First-principles data

Crystal	Space group	System	Functional	Remark	Result	lab value
AgLi$_{5}$Te$_{3}$	P$\bar{6}$2m	-	PET-OMAD-S (machine-learned potential)	-	energy of formation -0.7 eV/atom	-
SnWS4	Imma	-	MACE-MPA-0 (machine-learned potential)	-	lowest optical phonon at the zone centre (negative if imaginary) -154.5 cm⁻¹	-
AlTlH$_{4}$	I4/mcm	biaxial ε$_{∥}$ = +4.5%, (001) plane	PW91	-	volume 13 Å³/atom	-
VWS4	P-6m2, hexagonal	-	LDA	-	net moment 0.0 μB/atom	-
Ti$_{2}$S$_{2}$SeTe	-	ultrathin sheet, constrained to the Zr$_{2}$S$_{2}$SeTe lattice	HSE06	-	calculated band gap 0.4 eV	-
SnGeSi$_{14}$	P$\bar{4}$m2	-	r²SCAN	-	calculated band gap 0.5 eV	-
Cd5ZnO6	P-3m1	+4.5% biaxial strain in the (0001) plane	HSE03	doubtful: the step to a band edge, which was taken from another method's bands, may not hold here	calculated band gap 0.6 eV	Cd5ZnO6 (alloy, Fm-3m): band gap = 1.09 eV (film, ARPES)
zinc-blende SiGe	F-43m	-	HSE06	-	calculated smallest direct gap 2.221 eV	-
hexagonal close-packed La	-	biaxial ε$_{∥}$ = +2%, (0001) plane	PET-OMat-S (machine-learned potential)	-	volume 39 Å³/atom	unstrained La (Fm-3m): volume = 37.13 Å³/atom (diffraction)
CuIn2Sn2	I4/mmm	-	PET-OMAD-S (machine-learned potential)	-	volume 23 Å³/atom	-
NiTaSi$_{2}$	I4/mmm	-	rev-vdW-DF2	-	density of states within about 0.2 eV of the Fermi level 0.766 states/eV per atom; mean Fermi velocity 2.942 10⁵ m/s	-
HfGe2SiO8	Immm	-	GGA-PBE	-	energy of formation -2.2 eV/atom	-
GaAlSc$_{2}$Mg$_{2}$O$_{8}$	Pm	-	GGA-PBEsol	-	lattice constant a 5.666 Å; lattice constant b 3.270 Å; lattice constant c 8.525 Å; density 3.917 g/cm³; mean distance to the nearest neighbour 1.944 Å; β of the conventional cell 102.8 °	-
Ge$_{2}$Ti$_{2}$Te$_{5}$	P$\bar{3}$m1	uniaxial strain ε = -1% along [11$\bar{2}$0]	rev-vdW-DF2	-	volume 26 Å³/atom	-
wurtzite MgTe	-	ε$_{biax}$ = +4.5% in the (10$\bar{1}$0) plane, all other strains zero	GW (G0W0@PBE)	-	calculated band gap 3.1 eV	unstrained MgTe (β, wurtzite, P63mc): band gap = 3.49 eV (direct)
Zn$_{5}$CoO$_{6}$	P3m1	biaxial ε$_{∥}$ = +2%, (0001) plane	SevenNet-l3i5 (machine-learned potential)	-	volume 13 Å³/atom	-
Mo$_{2}$Se$_{3}$Te	P3m1	-	rev-vdW-DF2	-	energy of formation -0.6 eV/atom	-
TaGeSi	I4mm	-	MACE-MPA-0 (machine-learned potential)	without LO-TO splitting	top optical phonon 258 cm-1	-
ZrHfN$_{2}$	P$\bar{6}$m2	-	PET-OMat-S (machine-learned potential)	-	elastic constant C44 113.8 GPa; Poisson's ratio (Hill average) 0.252; longitudinal speed of sound in a polycrystal 6.406 km/s; transverse speed of sound in a polycrystal 3.686 km/s; elastic Debye temperature 533.3 K	-
PbO	Pmn21	on the lattice of SnO	GW (G0W0@LDA)	-	calculated band gap 2.4 eV	unstrained PbO (P4/nmm): band gap = 1.94 eV (300 K, optical absorption)
CaSi	Fm$\bar{3}$m	-	MACE-MPA-0 (machine-learned potential)	-	energy relative to the Cmcm structure 736.9 meV/atom	-
Pd$_{2}$MnSb	P4/mmm	spins antiparallel between neighbouring (100) planes	AM05	-	net moment 0.0 μB/atom	Pd2MnSb (Fm-3m): saturation moment per atom = 1.1 μB (powder)
TaScO$_{4}$	P$\bar{4}$m2	-	LDA	-	calculated band gap 2.5 eV	-
WSiC2	P63mc	-	GGA-PBE	-	volume 12 Å³/atom	-